Computed values

compound; space group; case; functional; remark; result; expt.
CuNi; No. 65; -; PBE; -; ⟨vF⟩ 3.496 10⁵ m/s; -
CdGeAs₂ (cadmium germanium arsenide); No. 160; at p = 12 GPa; SevenNet-l3i5 (machine-learned potential); -; atomic volume 22.7 Å³ per atom; -
CaPd5; P6/mmm; +1.5% shear strain between [11-20] and [0001]; PBE; -; calculated bandgap 0.00 eV; -
Ti₂Zr₂HfN₅; No. 12; biaxially strained by +2% in the (001) plane; PBE; -; "maximum first-shell bond length around nitrogen 2.311 angstrom; εzz (z normal to the (001) plane) -1.222 %"; -
WLa₂Se₆; No. 148; at p = 1.5 GPa; PBE; -; atomic volume 24.8 Å³ per atom; -
MnNiTi2O6; R3; -; PET-OMat-S (machine-learned potential); -; atomic volume 10.8 Å³ per atom; -
MnZrBa₂O₆; No. 123; -; PET-OMat-S (machine-learned potential); without LO-TO splitting; highest-frequency Γ mode without LO–TO splitting 627 1/cm; -
ZnCdSSe; No. 156; +1% biaxial strain in (0001), no Poisson relaxation; PBEsol; -; calculated bandgap 0.92 eV; Cd0.5Zn0.5S0.5Se0.5 (wurtzite, P63mc): band gap 2.43 eV (film, 300 K, optical transmission)
Ge₄SSe₃; No. 26; under uniaxial strain of -3% in the [100] direction; rev-vdW-DF2; doubtful; reciprocal of the direction-averaged inverse hole effective mass 0.401 m_e; -
SnSi₅C₆; No. 156; under uniaxial strain of +0.8% in the [0001] direction; PBE; -; atomic volume 11.5 Å³ per atom; -
chalcopyrite silver aluminum selenide; No. 122; +3% biaxial strain in (110), no Poisson relaxation; SCAN; -; calculated minimum direct energy gap 1.373 eV; unstrained AgAlSe2 (I-42d): band gap 2.5 eV
VHf₂; No. 164; -; PET-OMat-S (machine-learned potential); -; formation energy from the elements 0.18 eV atom⁻¹; -